Calculated properties

Compound; Space group; System; Functional; Remark; Result; observed
TaNbSi3C5; P3m1; at 1.5 GPa; r²SCAN; -; relative change in volume ΔV/V0 -0.714 %; -
IrTi₅; P4/mmm, tetragonal; -; r²SCAN; -; formation energy from the elements -0.34 eV atom⁻¹; -
AlRu₂Hf; R3̄m, rhombohedral; -; AM05; doubtful: it includes the strain energy of another functional's geometry; formation energy from the elements -0.70 eV atom⁻¹; -
AlTlNAs; R3m, rhombohedral; -; r²SCAN; -; formation energy from the elements -0.05 eV atom⁻¹; -
SrAl2S4; I422; -; r²SCAN; without LO-TO splitting; maximum zone-center phonon frequency (no LO-TO splitting) 518 cm⁻¹; -
Li₄Rb₂PSb; Pmm2, orthorhombic; -; optPBE-vdW; -; effective mass of electrons 0.24 mₑ; -
B2 TiCo; Pm-3m; +3% biaxial strain in the (110) plane; LDA; -; magnetic moment 0.00 μB per atom; -
Zn₃Pd₂NiRh₃Al₃; Imm2, orthorhombic; -; optPBE-vdW; -; formation energy from the elements -0.68 eV atom⁻¹; -
NbHfSi₂C₄; P3m1, trigonal; -; MS2; -; DOS within ~0.2 eV of EF 0.370 states/eV per atom; -
Rb2H2Te; C2/c; +1.6% biaxial strain in the (100) plane, other dimensions held; HSE; -; calculated Eg 3.74 eV; -
CuNiZn; Imma, orthorhombic; -; PET-OMat-S (machine-learned potential); -; bulk modulus 128 GPa; -
CuAg₂SiTe₄; I4̄2m, tetragonal; +3% strain applied along the [001] axis; r²SCAN; -; atomic volume 28.8 Å^3/atom; -
TiCu₄Te₂S₂; Fmm2, orthorhombic; -; BLYP; -; atomic volume 22.8 Å^3/atom; -
AgYSe₂; P3̄m1, trigonal; -; r²SCAN; -; atomic volume 24.1 Å^3/atom; -
AlGaBeSe₄; I4̄, tetragonal; -; HSE; -; calculated Eg 2.80 eV; -
SnMn₂S₄; Cmmm, orthorhombic; -; MACE-MPA-0 (machine-learned potential); without LO-TO splitting; maximum zone-center phonon frequency (no LO-TO splitting) 282 cm⁻¹; -
Ni₂LaBaSb₂; P3̄m1, trigonal; -; LDA (VWN); -; DOS within ~0.2 eV of EF 0.644 states/eV per atom; -
PdCoIn2; Fm-3m; -; HSE; without LO-TO splitting; maximum zone-center phonon frequency (no LO-TO splitting) 158 cm⁻¹; -
SnMo₂N; R3m, rhombohedral; -; GGA-PBEsol; -; ρ0λ within the basal plane 9.528 10⁻¹⁶ Ω m²; -
FrAgCu2Se2; C2/m; +1% biaxial strain in the (010) plane; r²SCAN+D3(BJ); without LO-TO splitting; maximum zone-center phonon frequency (no LO-TO splitting) 332 cm⁻¹; -
SnInAu; P4/nmm, tetragonal; -; GGA-PBEsol; -; ρ0λ along c 12.97 10⁻¹⁶ Ω m²; -
antimony tritelluride; P2₁/m, monoclinic; -; GGA-PBEsol; -; "lowest zone-center optical phonon frequency (negative if imaginary) 33.08 cm⁻¹; mean κ_lat (T = 300 K) 0.997 W/mK; isotropic average of the lattice thermal conductivity tensor at 300 K in the absence of isotopic disorder 0.999 W/mK"; Sb2Te3 (R-3m): thermal conductivity = 1.63 W/(m K) (300 K, p-type)
wurtzite boron monoarsenide; -; -1.5% strain applied along the [0001] axis; LDA; -; calculated lowest direct bandgap 2.117 eV; unstrained BAs (zinc blende, F-43m): smallest direct gap = 4.12 eV (300 K, spectroscopic ellipsometry)
Al₃CuP₂S₂; P4̄m2, tetragonal; -; GGA-PBEsol; -; formation energy from the elements -0.70 eV atom⁻¹; -